KSiBO4 [I-4]
functional: DFT-r2SCAN
volume: 12.3 Å³ per atom

matlockite-type bismuth chloride oxide
functional: r²SCAN+rVV10
volume: 18.6 Å³ per atom
measured: volume = 18.49 Å³/atom (293 K, diffraction)

hexagonal SrCuSb [P63/mmc]
functional: DFT-r2SCAN
volume: 26.1 Å³ per atom

rocksalt chromium nitride [Fm-3m]
functional: DFT-HSE06
volume: 8.9 Å³ per atom
measured: volume = 8.92 Å³/atom (diffraction)